Calculated properties

[DFT-r2SCAN] Pb₅Mg₂Se₂Te₅ (#160) (remark: doubtful: the gap is so narrow that the bands may be inverted): hole mass (harmonic mean over directions) = 0.929 m_e
[DFT-HSE06] AuRhNb (#107) (remark: doubtful: it includes the strain energy of another functional's geometry): formation energy = -0.4 eV per atom
[DFT-HSE06] Al₂InAs₂Sb (#8), in the unit cell of InAl₂P₂Sb (remark: doubtful): electron effective mass = 0.32 electron masses
[MS2] AgCuBa₂Sb₂ (#187) (remark: doubtful: it includes the strain energy of another functional's geometry): formation energy = -0.8 eV per atom
[DFT-r2SCAN] Ga₂Rh₂ZrHfMg₂ (#115), P-4m2 configuration, 33% heteroatomic pairs: volume = 18 Å³ per atom
[MACE-MPA-0 (machine-learned potential)] TaSi₆CGe₆ (#160): volume = 20 Å³ per atom
[PET-OMat-S (machine-learned potential)] V₅W₄Nb (#123), in the unit cell of NbW₄Mo₅: bulk modulus = 170 GPa
[DFT-PBEsol] Ca2FeMoO6 (P4/mmm) (remark: doubtful): magnetic moment = 0.3 μB per atom; vs observed: Ca2FeMoO6 (monoclinic double perovskite, P21/c): saturation moment per atom = 0.37 μB (ceramic, SQUID magnetometry)
[r2SCAN+D3(BJ)] I (#139), under 2 GPa pressure: density of states within about 0.2 eV of the Fermi level = 0.455 states/eV per atom, mean Fermi velocity = 13.28 10⁵ m/s
[mBEEF] Ge2ZrF8 (C2/m), +1% uniaxial strain along [010]: calculated smallest direct gap = 4.820 eV
[DFT (LDA)] GaPu (#221): volume = 20 Å³ per atom
[v2-sregTM] CmPd₃ (#221): magnetic moment = 0.0 μB per atom
[rev-vdW-DF2] 1T-NbS2 (P-3m1), at 2 GPa: volume = 18 Å³ per atom
[MACE-MPA-0 (machine-learned potential)] HgNaSe (#12), uniaxial strain ε = +2% along [001] (remark: doubtful: it relaxed to a cell whose proportions differ from the given one's by over 8%): volume = 33 Å³ per atom
[DFT-HSE06] Mg₄Ba₄AsP₃O₂ (#38): calculated smallest direct gap = 1.066 eV
[DFT-HSE06] Cd₃S₂Te (#8), Imm2-ordered: lattice constant a = 7.471 Å, lattice constant b = 12.98 Å, lattice constant c = 4.321 Å, density = 5.141 g/cm³, mean distance to the nearest neighbour = 2.597 Å